First-principles data

trigonal Li₂SrO₂ [P-3m1, trigonal] by r2SCAN meta-GGA -> bulk elastic modulus 84 GPa
rhombohedral ScCuSb [R3m, rhombohedral] by r2SCAN meta-GGA -> shear modulus 51 GPa, Young's modulus (Y) 128 GPa
hexagonal Ba₂Pd₉Hg [P-6m2, hexagonal], (11-22) surface by r2SCAN+rVV10 -> WF 3.98 eV
wurtzite MnO [P63mc], (10-10) surface, on: cation by r2SCAN+U -> energy change upon CO adsorption on a metal or metalloid ion -0.51 eV, energy change upon H₂O adsorption on a metal or metalloid ion -1.10 eV, cation-site adsorption energy of CO relative to that of H₂O 0.59 eV
trigonal Pb₂Bi₂Te₅ [P-3m1, trigonal], (0001) surface by r2SCAN+rVV10 -> surface energy per unit area 0.17 J m-2
L12 Ni₃Pd by r2SCAN meta-GGA -> magnetic moment per atom 0.68 μB per atom [experiment: Ni0.75Pd0.25 (alloy, Fm-3m): saturation moment per atom = 0.59 μB]
rhombohedral Sc₂AuAl₃ [R-3m, rhombohedral], without spin polarization by r2SCAN meta-GGA -> formation energy per atom -0.66 eV per atom
orthorhombic Y₃Ge₄ [Cmcm, orthorhombic] by r2SCAN+rVV10 -> formation energy per atom -0.90 eV per atom
tetragonal RbAl₇O₂N₆ [I-4m2, tetragonal], carriers: electrons by HSE06 with spin-orbit coupling where it matters, over all directions -> electron effective mass 0.52 m_0
tetragonal GaSnTaO₆ [P4₂nm, tetragonal] by r2SCAN meta-GGA -> D_calc 7.62 g/cc, energy relative to competing phases 31 meV per atom, cohesive energy 5.80 eV per atom
Mg2Ti3Ta4N9 [R-3m] by r2SCAN meta-GGA -> magnetic moment per atom 0.03 μB per atom
Ta2InC [P63/mmc] by r2SCAN meta-GGA -> bulk elastic modulus 188 GPa
rhombohedral Al₃As₅O₁₂ [R3, rhombohedral] by HSE06 hybrid DFT -> formation energy per atom -1.77 eV per atom
trigonal Ni₂Cu₅Sn₄Sb₄ [P-3m1, trigonal], (0001) surface, slab: large by r2SCAN meta-GGA -> DFT-r2SCAN adsorption energy of atomic sulfur 0.50 eV
triclinic Ga₂₃Sn₆IrO₄₈ [P1, triclinic] by r2SCANh -> average volume per atom 11.5 A^3/atom
trigonal Fe₅Ni₆Ga [P-3m1, trigonal], point defect Hᵢ by r2SCAN meta-GGA -> binding energy of an extra hydrogen atom to the host lattice -0.05 eV, excess volume of the cell with one added H atom over the pristine cell 1.4 Å³, difference in total cell magnetic moment (with minus without one interstitial H atom) -0.68 Bohr magnetons, decrease in total magnetic moment on adding one H atom 0.68 Bohr magnetons